Calculated properties

As measured, BaNb2O6 (C2221) has a band gap of 3.84 eV (powder, diffuse reflectance). At the HISS level, barium metaniobate (BaNb₂O₆) [C2/m, #12] shows a calculated band gap Eg of 5.84 eV. At the DFT-HSE06 level, the TaHf₂Ca₃N₆ (100) surface [C2/m, #12] (13.9 Å thin film) shows a calculated band gap Eg of 0.00 eV. According to DFT-HSE06, the SnCo₈ (100) surface [I4/mmm, #139] (11.3 Å thin film) has a calculated band gap Eg of 0.00 eV. Experiment gives bulk CdSe0.4Te0.6 (alloy) a band gap of 1.32 eV (minimum of gap versus composition). According to DFT-HSE06, the Cd₅Se₂Te₃ (100) surface [Imm2, #44] (4.5 Å thin film) has a calculated band gap Eg of 2.74 eV. According to DFT-PBEsol, the (11-20) surface of YNi4Ga2Al [R-3m] (8.0 Å film) has a calculated band gap Eg of 0.00 eV. According to HISS, the BaCs₂I₄ (010) surface [C2/m, #12] (7.6 Å thin film) has a calculated band gap Eg of 4.24 eV. According to rev-vdW-DF2, the Rh₂Mg (101̄0) surface [P6₃/mmc, #194] (8.8 Å thin film) has a calculated band gap Eg of 0.00 eV. According to DFT-HSE06, La₆C₂BiSb [Fm3̄m, #225] has a calculated band gap Eg of 0.00 eV. According to DFT-HSE06, HgPb₂F₆ [Immm, #71] has a calculated band gap Eg of 4.22 eV. According to DFT (LDA), SnSr₄O₆ [R3̄c, #167] has a calculated band gap Eg of 3.27 eV. At the HSEsol level, the TlKO (010) surface [C2/m, #12] (5.4 Å thin film) shows a calculated band gap Eg of 1.50 eV. At the r2SCAN+SOC level, the Al₂CuPtTi₂ (112̄0) surface [P6̄m2, #187] (6.5 Å thin film) shows a calculated band gap Eg of 0.00 eV. At the DFT-PBEsol level, SrB₂SnS₆ [P1̄, #2] shows a calculated band gap Eg of 1.21 eV. In experiments on GaP (phase not stated), the band gap is 2.34 eV (1.6 K, donor-acceptor pair luminescence). At the mBJ level, gallium(III) phosphide (GaP) [P4₂/mnm, #136] shows a calculated band gap Eg of 2.06 eV. In the lab, bulk ZnLaPO (P4/nmm) shows a band gap of 1.5 eV (approximate). At the DFT-HSE06 level, the ZnLaPO (100) surface [P4/nmm, #129] (12.0 Å thin film) shows a calculated band gap Eg of 1.92 eV. According to PBEsol+DMFT, a 2D sheet of CoMnTe₂ [P4̄m2, #115] (2L) has a calculated band gap Eg of 0.00 eV.